optB86b-vdW gives IrRuRh4Ni2Al8 in Imm2 a density of states within about 0.4 eV of the Fermi level of 0.378 states/eV per atom.
HSE12s predicts that a (001) slab of RuAl8 in I4/mmm (7.8 Å film) has a theoretical band gap of 0.0 eV.
HSE predicts that a (110) slab of Ir3PtAl4 in P4/mmm (6.2 Å film) (remark: doubtful: it includes the strain energy of another functional's geometry) has a surface energy of 2.3 J/m2.
r²SCAN predicts that the point defect In_Sn (site 2 of 3) in VSn3S6Se2 in P2/m (1 in 6) has a density of states within about 0.4 eV of the Fermi level of 0.315 states/eV per atom, a spin polarisation near the Fermi level of 48.31 %, a net spin moment of the cell of 1.323 μB and a largest spin moment on one atom of 1.081 μB.
HSE predicts that a (010) slab of Sr2Pt2InSn3 in Cm (6.6 Å film) (remark: doubtful: it includes the strain energy of another functional's geometry) has a surface energy of 0.9 J/m2.
PBEsol+DMFT gives a neutral Al vacancy in VIrCoAl in F-43m (32-atom cell) a largest lasting moment of a d shell in the paramagnet of 1.079 μB and a largest instantaneous moment of a d shell of 1.896 μB.
r²SCAN predicts that the point defect V_Ti^× in Ti2Rh5Si in Pbam (32-atom cell) has a mean outward shift of the defect site's first shell of neighbours of -0.022 Å and a largest shift of a host atom of 0.121 Å.
r²SCAN predicts that a (100) slab of SiSn in C2 (3.8 Å film, hydrogen-capped) has a theoretical smallest direct gap of 3.638 eV.
GGA-PBEsol predicts that a (110) slab of Ta3W5 in P4/mmm (11.3 Å film) has a density of states within about 0.2 eV of the Fermi level of 0.681 states/eV per atom.
HSE gives a (11-20) slab of ScInS2 in R-3m (7.4 Å film) an electron affinity of 3.4 eV.
PBEsol+SOC gives a (0001) film of Rh2Ni3 (about 10 Å thick ({111} on the underlying cubic axes)) a net moment of 0.7 μB/atom.
r²SCAN predicts that a (10-11) slab of Rh4NiSi2 in R-3m (10.3 Å film) has a density of states within about 0.2 eV of the Fermi level of 0.608 states/eV per atom, a spin polarisation near the Fermi level of -12.95 % and a largest spin moment on one atom of 0.953 μB.
r²SCAN gives the point defect Bi_Sb in Sc4C2SbP in P-6m2 (1 in 4) a density of states within about 0.4 eV of the Fermi level of 0.214 states/eV per atom.
r²SCAN gives the point defect In_Zn^× in SrRhZnIn in R3m (32-atom cell, from the pure elements) a defect formation energy of -0.1 eV.
r²SCAN predicts that BaMgTe2O7 in Ama2 has a lattice constant a of 5.578 Å, a lattice constant b of 15.28 Å and a lattice constant c of 7.323 Å. Experimentally, it has a = 5.558, b = 15.215, c = 7.307 Å (296 K, diffraction, on the paper's own axes).
r²SCAN predicts that Pt substituting for Ru in RuNi3Al4 in Cmmm (1 in 4) has a substitution energy of -0.4 eV.
WC gives the point defect Ag_Al (next to 6 Al and 8 Ru) in Ru2Al3 in I4/mmm (1 in 15) (remark: doubtful: it includes the strain energy of another functional's geometry) a substitution energy of 2.7 eV.
PBEsol+DMFT gives the point defect Br_Se in CsCo2Se2 in I4/mmm (1 in 10) a largest lasting moment of a d shell in the paramagnet of 1.185 μB and a largest instantaneous moment of a d shell of 1.696 μB.
HSE predicts that the (11-20) surface of Ti2PdN in R-3m (8.8 Å film) has a density of states within about 0.2 eV of the Fermi level of 0.401 states/eV per atom.
optB86b-vdW gives Bi substituting for Fe in Ba2FeWO6 in Fm-3m (1 in 4) (remark: doubtful: it includes the strain energy of another functional's geometry) a substitution energy of 2.7 eV.
r²SCAN+D3(BJ)-ATM predicts that a (11-20) slab of MgCuAs in P3m1 (8.2 Å film) has a theoretical band gap of 0.4 eV.
GGA-PBEsol gives RbK3ZnP2 in R3m a volume of 34 Å³/atom.
BEEF-vdW gives Mo3W5N8 in C2/m (remark: doubtful: it includes the strain energy of another functional's geometry) an energy of mixing from MoN and WN in the P63/mmc structure of 0.367 meV/atom.
r²SCAN+rVV10 gives the point defect Pb_Cu in stannite-type copper cadmium tin selenide (1 in 8) a substitution energy of 1.1 eV.
MS1 gives the point defect Mg_Co^× in magnesium cobalt hydride (Mg2CoH5) in P4/nmm (32-atom cell) a largest spin moment on one atom of 0.375 μB.
HSE predicts that the point defect Hf_Ti^× in HfWTi2O8 in C2 (36-atom cell) (remark: doubtful: the cells may be in different spin or electronic states, so their differences needn't come from the stated change) has a density of states within about 0.4 eV of the Fermi level of 0.058 states/eV per atom, a spin polarisation near the Fermi level of 87.97 % and a largest spin moment on one atom of 0.879 μB.
PET-OMat-S+D3(BJ) (machine-learned potential) predicts that ScSbSe2S in Pm has a volume of 25 Å³/atom.
HISS gives a (101) slab of Rh4Pt5Zn in P4/mmm (10.8 Å film) (remark: doubtful: it includes the strain energy of another functional's geometry) a surface energy of 2.2 J/m2.
r²SCAN predicts that a (110) slab of RhNi4Al5 in P4/mmm (4.1 Å film) has a density of states within about 0.2 eV of the Fermi level of 0.675 states/eV per atom.
SevenNet-0 (machine-learned potential) predicts that RuTlF6 in R-3m has a lowest optical phonon at the zone centre (negative if imaginary) of -54.73 cm⁻¹.
HSE gives a (100) slab of InAl4P5 in I-4 (4.4 Å film) a mean distance to the nearest neighbour of 2.298 Å, a distance between the film's outermost nuclei of 3.772 Å and a shortest distance between two atoms of 2.228 Å.
LDA predicts that TiGa2F8 in C2/m (remark: doubtful: it includes the strain energy of another functional's geometry) has an energy of formation of -3.1 eV/atom.